{"compound": "Ti2N", "space_group": "P-3m1", "system": "keeping the Hf2N lattice", "method": "DFT-LDA", "remark": "doubtful: a control may not isolate what it is meant to, or may not be quite as described", "D(E) averaged from about 0.2 eV below to about 0.2 eV above E_F [states/eV per atom]": 1.055}
{"compound": "In3Al2P3Sb2", "space_group": "R3m", "system": "+1.5% shear strain between [11-20] and [0001]", "method": "SevenNet-0 (machine-learned potential)", "lowest optical phonon frequency at Γ (imaginary shown as negative) [cm^-1]": 25.44}
{"compound": "Mg2Hg3S5", "space_group": "R-3m", "method": "rev-vdW-DF2", "V/N [Å^3/atom]": 20.3}
{"compound": "Y2N", "space_group": "I41/amd", "method": "PET-OMat-S (machine-learned potential)", "remark": "without LO-TO splitting", "highest phonon wavenumber at q = 0 (without LO–TO splitting) [cm^-1]": 370}
{"compound": "Ti3Co2PtGe3", "space_group": "R32", "method": "HSEsol", "magnetization M [Bohr magnetons per atom]": 0.29}
{"compound": "La2InGe", "space_group": "Amm2", "method": "HSE03+SOC", "calculated band gap [eV]": 0.00}
{"compound": "Tl2CdPbBr6", "space_group": "R3", "method": "GGA-PBEsol", "static dielectric constant": 16.2}
{"compound": "ordered Mo0.25W0.75", "space_group": "P2/m", "system": "keeping the TiW3 lattice", "method": "PBEsol+SOC", "D(E) averaged from about 0.2 eV below to about 0.2 eV above E_F [states/eV per atom]": 0.464, "Fermi velocity averaged over the Fermi surface [10⁵ m/s]": 7.260}
{"compound": "CuAuV2O6", "space_group": "R3", "method": "r²SCAN+rVV10", "remark": "doubtful: it relaxed to a cell whose proportions differ from the given one's by over 8%", "V/N [Å^3/atom]": 10.8}
{"compound": "AgMnO2", "space_group": "C2/m", "system": "(100)-plane biaxial strain: -2%", "method": "HISS", "remark": "not the ground state", "magnetization M [Bohr magnetons per atom]": 1.00}
{"compound": "NaAlS2", "space_group": "P-4m2", "method": "WC", "V/N [Å^3/atom]": 22.8}
{"compound": "MoB3", "space_group": "R-3m", "system": "+1.6% biaxial strain in the (0001) plane", "method": "GGA-PBEsol", "V/N [Å^3/atom]": 9.2}
{"compound": "MgHg5Se4Te2", "space_group": "P3m1", "method": "PET-OMAD-S (machine-learned potential)", "remark": "without LO-TO splitting", "highest phonon wavenumber at q = 0 (without LO–TO splitting) [cm^-1]": 248}
{"compound": "Zn2SbBr", "space_group": "I-42d", "method": "RS-DDH", "calculated smallest valence-to-conduction band gap at the same k-point [eV]": 1.867}
{"compound": "W2PtAg", "space_group": "Amm2", "method": "r²SCAN", "lattice parameter a [angstrom]": 4.556, "lattice constant b [angstrom]": 5.682, "lattice constant c [angstrom]": 9.759, "D_calc [g/cm^3]": 17.63, "average nearest-neighbor distance [angstrom]": 2.752}
{"compound": "TiMo3Si2", "space_group": "Fmm2", "method": "GGA-PBEsol", "bulk modulus K [GPa]": 229}
{"compound": "Cd2SrBr6", "space_group": "P-62m", "method": "GGA-PBEsol", "remark": "doubtful", "ε_∞ (isotropic average)": 5.576, "direction-averaged n(0)": 2.361}
{"compound": "Ti5Cr", "space_group": "Cmmm", "method": "PET-OMat-S (machine-learned potential)", "ΔH_f [eV/atom]": 0.03}
{"compound": "WNi3In2", "space_group": "P4/mmm", "method": "GGA-PBEsol", "ΔH_f [eV/atom]": -0.01}
{"compound": "Hf4N3", "space_group": "I4/mmm", "method": "GGA-PBEsol", "D(E) averaged from about 0.2 eV below to about 0.2 eV above E_F [states/eV per atom]": 0.436}
{"compound": "AlSb", "space_group": "P42/mnm", "method": "GGA-PBEsol", "remark": "without LO-TO splitting", "highest phonon wavenumber at q = 0 (without LO–TO splitting) [cm^-1]": 328, "expt.": "AlSb (F-43m): highest zone-centre phonon = 319 cm⁻¹ (infrared reststrahlen reflectivity)"}
{"compound": "MgHgTe2", "space_group": "Pmn21", "method": "GGA-PBEsol", "directionally averaged hole effective mass (harmonic mean) [m_e]": 0.142, "VRH shear modulus G [GPa]": 12.17, "E_VRH [GPa]": 33.01, "Poisson's ratio (Voigt–Reuss–Hill average)": 0.357, "v_L (polycrystal) [km s⁻¹]": 3.049}
{"compound": "Mg3ZrAg4", "space_group": "P4/mmm", "method": "HSE", "remark": "without LO-TO splitting", "highest phonon wavenumber at q = 0 (without LO–TO splitting) [cm^-1]": 233}
{"compound": "TiWPtAl3", "space_group": "Amm2", "system": "-3% [010] uniaxial strain", "method": "HISS", "V/N [Å^3/atom]": 14.7}
{"compound": "Ga4NP2Sb", "space_group": "P3m1", "system": "-1% uniaxial strain along [1-100]", "method": "TM", "D(E) averaged from about 0.2 eV below to about 0.2 eV above E_F [states/eV per atom]": 0.120}
{"compound": "SrP", "space_group": "P-62m", "method": "HSE03+SOC", "calculated band gap [eV]": 0.94}
{"compound": "LaWN3", "space_group": "Cmcm", "method": "DFT-LDA", "V/N [Å^3/atom]": 14.7}
{"compound": "LaAuAgGe2", "space_group": "I-4m2", "method": "GGA-PBEsol", "ρ(300 K) [μΩ-cm]": 19.2}
{"compound": "MgTi5Al2", "space_group": "Cmmm", "method": "GGA-PBEsol", "ΔH_f [eV/atom]": -0.17}
{"compound": "CaNi3ZnAl", "space_group": "P2/m", "system": "-0.5% [100] uniaxial strain", "method": "PET-OMat-S (machine-learned potential)", "remark": "without LO-TO splitting", "highest phonon wavenumber at q = 0 (without LO–TO splitting) [cm^-1]": 363}
{"compound": "TiSi3C4", "space_group": "P-4m2", "method": "HSE", "ΔH_f [eV/atom]": -0.21}
{"compound": "NbAuAl", "space_group": "P-6m2", "method": "HSE", "calculated band gap [eV]": 0.00}